rev-vdW-DF2 gives rhombohedral CdI$_{2}$ in R-3m (at 3 gigapascals) a lattice parameter a of 4.139 Å, a c-axis lattice parameter of 19.56 Å, a theoretical density of 6.289 g/cm3, an average nearest-neighbour interatomic distance of 2.957 Å and an avg. NN distance at the Cd site (6 neighbors) of 2.957 Å. In experiments on CdI2 (α (C6), P-3m1) at ambient pressure, the density is 5.67 g/cm³.

HSE06 predicts that orthorhombic Nb$_{2}$O$_{5}$ in Pbam (under uniaxial strain of +1% in the [010] direction, other dimensions fixed) has a calculated minimum direct band gap of 4.054 eV. Measurements on unstrained Nb2O5 (orthorhombic T-phase, Pbam) find a band gap of 3.42 eV (powder, UV-vis spectroscopy).

PBE gives monoclinic TiPtS$_{2}$Se$_{2}$ in P2/m (same cell size and shape as SnPtS$_{2}$Se$_{2}$) a DOS(E$_{F}$) of 0.319 states/eV per atom.

revPBE gives cubic Sr$_{2}$Ta$_{2}$O$_{7}$ in Fd-3m (same cell size and shape as Ca$_{2}$Ta$_{2}$O$_{7}$) a directionally averaged hole effective mass (harmonic mean) of 1.299 m0.

HSE06 gives cubic InB$_{3}$N$_{4}$ in P-43m a calculated VBM–CBM gap of 4.66 eV.

MACE-MPA-0 (machine-learned potential) gives orthorhombic Ni$_{3}$Ag$_{3}$Sn$_{2}$ in Amm2 a G$_{Hill}$ of 27.31 GPa and a VRH Young's modulus of 75.00 GPa.

PBE predicts that monoclinic Ag$_{2}$As$_{2}$S$_{3}$TeSe$_{2}$ in Cm has a lattice parameter a of 10.38 Å, a b lattice parameter of 8.177 Å, a c-axis lattice parameter of 8.100 Å, a theoretical density of 4.349 g/cm3, an average nearest-neighbour interatomic distance of 2.427 Å and a β (conventional cell) of 123.9 °.

PET-OMat-S (machine-learned potential) gives monoclinic NiAg$_{3}$Al$_{3}$ in Cm a ΔH$_{f}$ of -0.19 eV/atom.